Computed values

compound & space group & case & functional & remark & computed E_gap [eV] & measured \\
\hline
Cu2InGaO4 & P-3m1 & - & PBE+U & - & 0.70 & - \\
trirutile Ta2MgO6(0 0 1) surface & - & d_slab = 4.6 Å & PBE0@PBE & - & 4.38 & Ta2MgO6 (P42/mnm): optical gap 4.28 eV (at an unstated temperature, from the absorption edge in transmission, on a single crystal) \\
scheelite-type ZnCaF4 & - & - & GGA-PBE & - & 5.10 & - \\
perovskite ZrBaS3 & Pnma, no. 62 & - & HSE06@PBE & - & 2.03 & band gap 1.81 eV (distorted perovskite, ceramic, 300 K, photoluminescence) \\
trigonal Cd2SrP2(0001) surface & P-3m1, no. 164 & d_slab = 22.0 Å & HSE06@PBE & - & 1.38 & Cd2SrP2 (P-3m1): band gap 1.29 eV (a direct gap, at 298 K, by photoluminescence, on a powder) \\
orthorhombic WTaGe2Si2(0 1 0) surface & Amm2, no. 38 & d_slab = 9.3 Å & LDA & - & 0.00 & - \\
Y2ScAlN4 & I4/mmm & - & GGA-PBE & - & 0.46 & - \\
trigonal Sn3HfO8 & P3m1, no. 156 & - & GGA-PBEsol & - & 2.38 & - \\
monoclinic NbAlO4(1 0 0) surface & - & d_slab = 11.7 Å & GGA-PBE & - & 3.35 & - \\
tetragonal ordered Sn0.5Ge0.5Te(1 1 0) surface & P4/mmm, no. 123 & d_slab = 15.3 Å & GGA-PBEsol & - & 0.00 & - \\
orthorhombic IrTiSi2(0 1 0) surface & Pmc21, no. 26 & d_slab = 9.3 Å & vdW-DF-cx & - & 0.00 & - \\
Ag & - & (0001) slab, ca. 14 Å thick, outermost silver exchanged for rhodium & LDA & - & 0.00 & - \\
monoclinic MoW2C3 & Cm, no. 8 & - & GGA-PBE & - & 0.00 & - \\
TiNbN2 & P-6m2 & (11-20) surface, 8.8 Å film & GGA-PBE & - & 0.00 & - \\
monoclinic Sc2GaIn3N6 & Cm, no. 8 & - & HSE & - & 2.28 & - \\
ordered Sc0.5In0.5N & - & (110) slab, approximately 9 Å thick, {100} in cubic notation, with yttrium replacing the outermost scandium & r²SCAN & - & 0.24 & - \\
monoclinic TaInS2Se2 & Pm, no. 6 & - & HSE & - & 0.59 & - \\
Al2SbAs & P-4m2 & - & GGA-PBEsol & - & 0.60 & - \\
trigonal Ga2InPAs2(11-20) surface & P3m1, no. 156 & d_slab = 10.3 Å & RPBE & - & 1.02 & - \\
rhombohedral ordered PbS0.5Se0.5(11-20) surface & R-3m, no. 166 & d_slab = 8.6 Å & GGA-PBEsol & - & 1.25 & bulk PbS0.5Se0.5 (alloy, Fm-3m): band gap 0.33 eV (300 K) \\
CuAu-ordered Ga0.5Al0.5As & P-4m2, no. 115 & - & HSE06@PBE & - & 1.57 & - \\
monoclinic NiPdCs4Sb4(0 1 0) surface & C2/m, no. 12 & d_slab = 15.1 Å & GGA-PBEsol & doubtful: the cells may differ in a second way, such as a distortion that only some of them made, so their differences needn't come from the stated change & 0.48 & - \\
trigonal ordered In0.5Al0.5As0.5Sb0.5(11-20) surface & P3m1, no. 156 & d_slab = 8.6 Å & HSE & - & 1.83 & - \\
Sc4YN5 & C2/m & (100) surface, 18.8 Å film & HSE & - & 1.15 & - \\